Al-substituted rutile TiO2 (8-f.u. supercell, 2 Al_Ti, 1 oxygen vacancy), lowest-energy configuration found, (100) film under -2% biaxial strain, space group P1, ideal rutile axes by DFT (LDA) (remark: not checked against measurements) => unit cell parameter a 4.614 Å, unit-cell edge length b 4.414 Å, c lattice parameter 2.869 Å, volume per f.u. 29.20 Å³, max. cell-angle deviation from 90° 1.6 deg
Li-Ti codoped zincblende AlN with 4.17% and 8.33% of the cations replaced, respectively, zero stress, one Al42Ti4Li2N48 special quasirandom structure (SQS) by DFT-r2SCAN (remark: not checked against measurements) => a lattice parameter 4.398 Å
B19 WIr in Pmma by DFT-PBEsol => unit-cell parameter a 4.4409 Å, cell parameter along the b axis 2.7571 Å, c lattice constant 4.8073 Å [measured: a = 4.452, b = 2.76, c = 4.811 Å (on the paper's own axes)]
polar orthorhombic (space group No. 29) HfO2 co-substituted with La (6.25% of cation sites) and Sc (6.25% of cation sites) plus compensating O-site vacancies (3.12% of O sites), zero stress, one Hf28La2Sc2O62 special quasirandom structure (SQS) by DFT-HSE06 (remark: not checked against measurements) => a lattice parameter 5.265 Å, cell parameter b 5.054 Å, c-axis lattice constant 5.113 Å
the 180° domain wall on (10-10) in wurtzite Ga0.667In0.333N, the zigzag inversion boundary IDB*, one random arrangement of 216 sites by r2SCAN+rVV10 => a-axis lattice constant of the single-domain state 3.296 Å, single-domain lattice parameter c 5.346 Å
P6_3mc GaN, (0001) growth plane, -1% biaxial strain by DFT-PBEsol (remark: not checked against measurements) => a lattice parameter 3.151 Å, c-axis lattice constant 5.211 Å
layered hexagonal phase of AlN with a boron cation fraction of 25%, constrained to stay flat, zero stress, one Al36B12N48 special quasirandom structure (SQS) by r2SCAN+rVV10 (remark: not checked against measurements) => a lattice parameter 3.044 Å, c-axis lattice constant 4.675 Å
ZnInGaO4 (indium gallium zinc oxide) in R3m, ordered approximant by DFT-r2SCAN => unit-cell parameter a 3.317 Å, c lattice constant 25.809 Å
polar orthorhombic (Pca21) Hf0.5Zr0.5O2 with Ce on 6.25% of the cation sites, (001) film at -2% biaxial strain, one quasi-random Hf15Zr15Ce2O64 cell by DFT (LDA) (remark: not checked against measurements) => a lattice parameter 5.111 Å, cell parameter b 4.924 Å, c-axis lattice constant 5.119 Å
D019 MoRh3 in P63/mmc by DFT-PBEsol => unit-cell parameter a 5.4317 Å, c lattice constant 4.3189 Å [measured: a = 5.456, c = 4.35 Å (ε, MgCd3 type)]
wurtzite ZnO with Li on 8.33% of the cation sites and Ga on 8.33% of the cation sites, stress-free, one quasi-random Zn40Li4Ga4O48 cell by DFT-PBEsol (remark: not checked against measurements) => a lattice parameter 3.222 Å, c-axis lattice constant 5.180 Å
Zn-Nb codoped zincblende GaN with 8.33% and 4.17% of the cations replaced, respectively, zero stress, one Ga42Zn4Nb2N48 special quasirandom structure (SQS) by DFT-r2SCAN (remark: not checked against measurements) => a lattice parameter 4.524 Å
rutile TiO2 with 4 Ga for Ti and 2 O vacancies in 8 formula units, lowest arrangement found, stress-free, space group P1, the ideal rutile cell's axes a ≤ b by DFT (LDA) (remark: not checked against measurements; the rutile cell is probably only metastable) => unit cell parameter a 4.485 Å, unit-cell edge length b 4.560 Å, c lattice parameter 2.981 Å, volume per f.u. 30.48 Å³, max. cell-angle deviation from 90° 0.7 deg
polar o-Hf0.5Zr0.5O2 with 25% of the cations replaced by Ce, zero stress, one Hf12Zr12Ce8O64 special quasirandom structure (SQS) by DFT (LDA) => a lattice parameter 5.247 Å, cell parameter b 5.113 Å, c-axis lattice constant 5.133 Å
polar o-Hf0.5Zr0.5O2 with 6.25% of the cations replaced by Ge, (111) growth plane, -2% biaxial strain, disorder represented by a single quasi-random Hf15Zr15Ge2O64 supercell by DFT-r2SCAN (remark: not checked against measurements) => a lattice parameter 5.266 Å, cell parameter b 4.993 Å, c-axis lattice constant 5.035 Å
(110)-stacked superlattice of perovskite-structured SrTiO3 and LaAlO3, 1 and 1 cation planes in turn, stress-free, space group Pmma, pseudocubic axes a ≤ b by DFT-PBEsol (remark: not checked against measurements; its symmetry isn't settled) => unit cell parameter a 3.832 Å, unit-cell edge length b 3.832 Å, c lattice parameter 3.843 Å, volume per f.u. 56.44 Å³, average bond angle at the anions bridging octahedra 168.2 deg